In the lab, Zr (Im-3m) shows a volume of 23.72 Å³/atom (diffraction). Calculations on fcc Zr with DFT (PBEsol) yield a volume of 22.3 Å³ per atom.
With PBE0, we obtain for CsRbSnF6 (P3m1) a computed band gap of 8.57 eV.